With PBEsol, we obtain for monoclinic dicopper tin trisulfide a lattice constant a of 6.596 Å, a lattice constant b of 11.42 Å, a lattice constant c of 6.619 Å, a density of 4.839 g/cm³, a mean distance to the nearest neighbour of 2.295 Å and a β of the conventional cell of 109.7 °. Experiment gives it a = 6.65, b = 11.53, c = 6.66 Å (powder, on the paper's own axes) and a density of 4.708 g/cm³ (monoclinic, X-ray density).
Calculations on klockmannite copper(II) selenide (P6$_3$/mmc) (ε$_{biax}$ = -0.75% in the (0001) plane) with PBE yield a density of states within about 0.4 eV of the Fermi level of 0.345 states/eV per atom, an energy relative to the unstrained cell of 1.432 meV/atom and a mean in-plane stress, positive in tension of -1.393 GPa.
With PBE, we obtain for Pb2HfZrO6 (P4/mmm) (remark: doubtful) a hole mass (harmonic mean over directions) of 1.731 m_e.
With PBE, we obtain for intermetallic Fe$_2$PtNi$_5$ (Pmmm) (ε$_{biax}$ = -3% in the (001) plane) a longest distance from Ni to its first shell of neighbours of 2.617 Å and a strain normal to the (001) plane of 3.381 %.
With PW91, we obtain for tantalum niobium tungsten sulfide (Ta$_2$NbWS$_8$) (P2/m) a calculated band gap of 0.00 eV.
Calculations on ordered Mg$_{0.25}$Zn$_{0.75}$S (Pm) with PBEsol yield a density of 3.607 g/cm³, a mean distance to the nearest neighbour of 2.332 Å, a lattice constant a of 6.281 Å, a lattice constant b of 3.835 Å, a lattice constant c of 6.664 Å and a β of the conventional cell of 90.04 °.
Calculations on A-type lanthanum oxide (ε$_{biax}$ = -2% in the (0001) plane) with PBE+D3(BJ) (remark: doubtful) yield a hole mass (harmonic mean over directions) of 1.357 m_e.
With RPBE, we obtain for Lu$_2$ZrN$_2$S$_2$ (P$\bar{6}$m2) (remark: doubtful: it includes the strain energy of another functional's geometry) a formation energy of -1.37 eV/atom.
With PBEsol, we obtain for rubidium lithium iron fluoride (Rb$_2$LiFeF$_6$) (P$\bar{3}$m1) a net magnetic moment of 0.50 μB/atom.
With HSE06, we obtain for tungsten triselenide (P4/ncc) (ε$_{biax}$ = -3% in the (001) plane) a calculated smallest direct gap of 0.652 eV.
Calculations on ordered GaP$_{0.5}$As$_{0.5}$ (Cm) with PBE yield a volume of 22.2 Å³/atom.
With r2SCAN, we obtain for ε-iron a density of states within about 0.2 eV of the Fermi level of 1.149 states/eV per atom, a mean Fermi velocity of 3.752 10⁵ m/s, a shear modulus (Hill average) of 202.0 GPa, a Young's modulus (Hill average) of 501.7 GPa and an energy relative to the bcc structure of 659.6 meV/atom. In experiments on Fe (bcc, Im-3m), the Young's modulus is 200 GPa (298 K). In experiments on Fe (cubic), the shear modulus is 79.52 GPa (298 K).
With PET-OMat-S+D3(BJ) (machine-learned potential), we obtain for GeTi$_3$O$_8$ (P312) (remark: without LO-TO splitting) a highest zone-center phonon frequency of 1006 cm-1.
Calculations on SrCa2MgPb2 (Pmn21) with PBE yield a volume of 34.6 Å³/atom.
Calculations on ordered Mg$_{0.5}$Zn$_{0.5}$S (P3m1) with HSE06@PBE yield a calculated smallest direct gap of 3.468 eV.
Calculations on NaGaSeTe (P6$_3$mc) with PBE+D3(BJ) yield a formation energy of -0.16 eV/atom.
Calculations on lutetium bismuth aluminum oxide (LuBiAl$_2$O$_6$) (P4/mmm) with r2SCAN yield a formation energy of -2.85 eV/atom.
Calculations on ordered Zr$_{0.25}$Ti$_{0.75}$Si (Pmm2) with SevenNet-l3i5 (machine-learned potential) (remark: doubtful: it relaxed to a cell whose proportions differ from the given one's by over 8%; without LO-TO splitting) yield a highest zone-center phonon frequency of 371 cm-1.
With PBE, we obtain for manganese cobalt gallium germanide (Mn$_3$Co$_6$Ga$_2$Ge) (P$\bar{3}$m1) (under uniaxial strain of -1.5% in the [11$\bar{2}$0] direction) a volume of 11.6 Å³/atom.
Calculations on D019 Fe$_3$Sn (ferromagnetic) with revPBE yield a density of states within about 0.2 eV of the Fermi level of 0.621 states/eV per atom, a spin polarisation near the Fermi level of -3.26 % and a largest spin moment on one atom of 2.386 μB. Measurements on Fe3Sn (P63/mmc) find an ordered moment of 2.27 μB (single crystal, for Fe, 2 K, SQUID saturation magnetisation per Fe).
Calculations on intermetallic Au$_8$In$_3$Bi (P$\bar{6}$m2) with PBE yield a density of 14.30 g/cm³, a mean distance to the nearest neighbour of 2.851 Å, a lattice constant a of 4.936 Å, a lattice constant c of 11.72 Å and a mean distance from the Au site to its first shell of neighbours of 3.118 Å.
With PBEsol, we obtain for CuNi3 (Pm-3m) (at 4 GPa) a lowest optical phonon at the zone centre (negative if imaginary) of 213.9 cm⁻¹.
Calculations on PtCoOSe (R3m) (under uniaxial strain of +1.5% in the [1$\bar{1}$00] direction) with PBE yield a mean Fermi velocity of 3.135 10⁵ m/s, an energy relative to the unstrained cell of 0.969 meV/atom and a uniaxial stress, positive in tension of 1.613 GPa.
With PBE, we obtain for In$_4$Ga$_3$P$_6$As (R3m) (remark: doubtful: the gap is so narrow that the bands may be crossed or inverted) a calculated smallest direct gap of 0.069 eV.